K9Eu3Si12O32F2 (P-1): theory against experiment

### Volume
| source | value | notes |
|---|---|---|
| r2SCAN | 15.35 Å³/atom | calculated |
| lab | 15.32 Å³/atom | 296 K, diffraction |